Calculated properties

Crystal & Space group & Case & Functional & Remark & Result & experiment \\
\hline
SnSiO4 & #65 & -0.8% uniaxial strain parallel to [100] & DFT-PBEsol & - & longest distance from Si to its first shell of neighbours 1.871 Å; mean transverse strain 0.178 % & - \\
hexagonal WSi2 & - & - & DFT-HSE06 & - & theoretical smallest direct gap 1.165 eV & - \\
AlGa3O6 & #8 & - & HSE06@PBE & - & theoretical smallest direct gap 4.663 eV & Al0.5Ga1.5O3 (alloy, monoclinic beta, C2/m): band gap = 5.15 eV (film, XPS energy loss onset) \\
MgZn3O4 & P3m1 & +1% biaxial strain in the (0001) plane & DFT-r2SCAN & - & hole mass (harmonic mean over directions) 0.760 m_e; energy relative to the unstrained cell 1.635 meV/atom; mean in-plane stress, positive in tension 2.187 GPa & - \\
Fe2CoPt2 & I4mm & - & PET-OMat-S (machine-learned potential) & - & formation energy -0.1 eV/atom & - \\
VWCN & Pmm2 & - & DFT (LDA) & doubtful: it includes the strain energy of another functional's geometry & formation energy -0.7 eV/atom & - \\
Sn3STe2 & #139 & - & DFT-r2SCAN & - & lattice constant a 4.398 Å; lattice constant c 18.51 Å; density 5.966 g/cm³; mean distance to the nearest neighbour 2.993 Å & - \\
W3MoSe6Te2 & #25 & [010]–[001] shear strain: +1.8% & optB88-vdW & - & hole mass (harmonic mean over directions) 1.001 m_e & - \\